DFT results

- alpha-titanium [P6_3/mmc]: PBE volume per atom 17.4 Å3/atom; vs measured: volume 17.64 Å³/atom (diffraction)
- ordered Hf0.5Zr1.5CrN3 [P-3m1]: PBEsol volume per atom 11.0 Å3/atom
- GaAlO3 [Cm], -1.5% uniaxial strain along [001]: PBEsol CBM effective mass 0.32 m0
- ordered ScTaAl1.5Ga0.5Si2 [C2], -3% biaxial strain in the (001) plane: PBE volume per atom 15.9 Å3/atom
- ordered AlP0.5As0.5 [Cm]: PET-MAD-S 1.6 (machine-learned potential) enthalpy of formation -0.67 eV atom⁻¹
- GeSb2Se2Te2, sheet, +0.75% biaxial strain in its plane: PBEsol average distance from each atom to its closest neighbor 2.851 Å, geometric thickness (center to center of the outermost atoms) 10.55 Å, distance from tellurium to the closest atom in its first coordination shell 2.960 Å, maximum first-shell bond length around tellurium 3.129 Å
- In2GaP2As [P3m1], on the lattice of In2GaP2Sb: r2SCAN calculated bandgap 0.35 eV
- aluminium nitride, -1.5% biaxial strain in the (11-20) plane: PBE relative change in the (11-20) interplanar spacing 0.990 %
- ordered Mg0.25Cd0.5Zn0.25O [Amm2], -3.6% biaxial strain in the (001) plane: HSE06+D3(BJ) calculated bandgap 1.86 eV
- ordered Cd0.75Mg0.25Se [P-43m]: optB86b-vdW volume per atom 28.3 Å3/atom
- strontium zirconium oxide [Imma]: MACE-MPA-0 (machine-learned potential) volume per atom 14.4 Å3/atom; vs measured: SrZrO3 (Pnma): volume 13.79 Å³/atom (diffraction)
- PbSiGe2 [P3m1]: PBEsol density of electronic states g(E) within roughly 0.4 eV on either side of the Fermi level 0.178 states/eV per atom
- ordered TiSi0.75Ge0.25 [P2/m]: AM05 density of electronic states g(E) within roughly 0.2 eV on either side of the Fermi level 0.517 states/eV per atom
- SrMg [Pm-3m], at 2 GPa: LDA (remark: without LO-TO splitting) highest optical phonon frequency at Γ 198 cm-1
- Ba3ZrSn2O9 [P-3m1]: SevenNet-0+D3(BJ) (machine-learned potential) lowest zone-centre optic mode frequency (negative when imaginary) 92.24 cm-1
- rock-salt ZrN [Fm-3m]: rSCAN density of electronic states g(E) within roughly 0.2 eV on either side of the Fermi level 0.323 states/eV per atom, mean magnitude of the group velocity on the Fermi surface 10.49 10⁵ m/s, Voigt–Reuss–Hill shear modulus 159.8 GPa, VRH-averaged elastic modulus E 399.5 GPa, C11 566.2 GPa, C12 116.0 GPa; vs measured: shear modulus 153 GPa (rock salt, average shear modulus), Young's modulus 510 GPa (fcc), C11 471 GPa (rock salt), C12 88 GPa (295 K, neutron scattering)